Computed values

HSE06 run on trirutile-type LiNbMoO6 finished: calculated energy band gap = 3.47 eV
HSE06 run on ReP3 (Pnma) finished: calculated energy band gap = 0.55 eV
r²SCAN run on LaYb (Pm-3m) finished: calculated energy band gap = 0.00 eV
r²SCAN run on LuCo2B2 (I4/mmm) finished: calculated energy band gap = 0.00 eV
HSE06 run on ordered AuBr0.5Cl0.5 (P42cm) finished: calculated energy band gap = 2.69 eV
HSE06 run on K2BrClF2 (Cm) finished: calculated energy band gap = 4.33 eV
r²SCAN run on cubic perovskite CsCaBr3 (Pm-3m) finished: calculated energy band gap = 5.20 eV
HSE06 run on ZrTi2S6 (P21/m) finished: calculated energy band gap = 0.96 eV
r²SCAN+rVV10 run on Ta2Se (P4/nmm) finished: calculated energy band gap = 0.00 eV [lab value: band gap 0 eV (a metal, no gap)]
r²SCAN+rVV10 run on KF3 (Pnnm) finished: calculated energy band gap = 2.88 eV
G0W0 with spin-orbit coupling run on AuInS2 (R-3m) finished: calculated energy band gap = 2.06 eV
DD-r²SCANH with spin-orbit coupling run on RbKPtTe2 (Imm2) finished: calculated energy band gap = 1.84 eV
PBE run on ReC (Pm-3m) finished: calculated energy band gap = 0.00 eV
HSE06+D3 run on AgGe2P3 (Imm2) finished: calculated energy band gap = 0.23 eV
DD-r²SCANH with spin-orbit coupling run on KLaTe2 (R-3m) finished: calculated energy band gap = 2.45 eV
HSE06 run on TlAgHgI4 (I-4) finished: calculated energy band gap = 2.98 eV
HSE06 run on Na2Dy3O(BO3)3 (Cm) (remark: 4f levels left out) finished: calculated energy band gap = 5.21 eV
r²SCAN run on ScMo2B4 (Immm) finished: calculated energy band gap = 0.00 eV
r²SCAN run on ScVB4 (Pmmm) finished: calculated energy band gap = 0.00 eV
HSE06 run on NaScTi2O6 (Pmn21) finished: calculated energy band gap = 4.20 eV
HSE06 run on LiAgAs2Te4 (Cm) finished: calculated energy band gap = 0.08 eV
DD-r²SCANH with spin-orbit coupling run on Li3(OH)2I (Pmmn) finished: calculated energy band gap = 6.05 eV
DD-RSH-CAM with spin-orbit coupling run on KSnAs (P63mc) finished: calculated energy band gap = 1.03 eV [lab value: optical gap 0.65 eV (from a Tauc plot for an indirect gap, at an unstated temperature, by diffuse reflectance)]
HSE06 run on LiBiO2 (Ibam) finished: calculated energy band gap = 3.22 eV